sulvanite Cu3VS4: theory against experiment

### Volume
| source | value | notes |
|---|---|---|
| GGA-PBE | 20.04 Å³/atom | calculated |
| BLYP | 21.67 Å³/atom | calculated |
| vdW-DF3-opt2 | 19.19 Å³/atom | calculated |
| r2SCAN+rVV10 | 19 Å³/atom | calculated |
| DFT-LDA | 18.02 Å³/atom | calculated |
| r²SCAN | 19.43 Å³/atom | calculated |
| PET-OMAD-S (machine-learned potential) | 18.82 Å³/atom | calculated |
| optB88-vdW | 19.7 Å³/atom | calculated |
| HSE | 20.32 Å³/atom | calculated |
| WC | 18.96 Å³/atom | calculated |
| r2SCAN0 | 19.91 Å³/atom | calculated |
| GGA-PBEsol | 18.85 Å³/atom | calculated |
| PBE0 | 20.26 Å³/atom | calculated |
| revPBE+D3 | 18.07 Å³/atom | calculated |
| lab | 19.59 Å³/atom | diffraction |

### Lattice constant a
| source | value | notes |
|---|---|---|
| GGA-PBEsol | 5.322 Å | calculated |
| PBE+U | 5.445 Å | calculated |
| PBE0 | 5.452 Å | calculated |
| HSE | 5.458 Å | calculated |
| MS2 | 5.367 Å | calculated |
| PBE+D3 | 5.311 Å | calculated |
| GGA-PBE | 5.435 Å | calculated |
| DFT-LDA | 5.243 Å | calculated |
| BEEF-vdW | 5.47 Å | calculated |
| r2SCANh | 5.392 Å | calculated |
| r²SCAN | 5.377 Å | calculated |
| optB88-vdW | 5.402 Å | calculated |
| revTPSS | 5.355 Å | calculated |
| OFR2 | 5.334 Å | calculated |
| lab | 5.391 Å | sulvanite, X-ray diffraction |
| lab | 5.38 Å | H2_4, diffraction |
| lab | 5.37 Å | cubic, primitive cell |

### Band gap
| source | value | notes |
|---|---|---|
| HSE | 2.04 eV | calculated |
| PBEsol with ACBN0's U's, on the r2SCAN structure | 1.25 eV | calculated |
| r2SCAN+rVV10 | 1.19 eV | calculated |
| GW (G0W0 from PBE) | 2.10 eV | calculated |
| r²SCAN | 1.19 eV | calculated |
| DD-r2SCANH | 2.10 eV | calculated |
| CAM-B3LYP, on the r2SCAN structure | 4.85 eV | calculated |
| GGA-PBEsol | 1.04 eV | calculated |
| PBE0 | 2.78 eV | calculated |
| PBEsol with ACBN0's U's | 1.25 eV | calculated |
| DFT-LDA | 1.01 eV | calculated |
| optB86b-vdW | 1.04 eV | calculated |
| r2SCAN+D4 | 1.20 eV | calculated |
| PBE0, on the r2SCAN structure | 2.76 eV | calculated |
| lab | 1.3 eV | infrared absorption edge |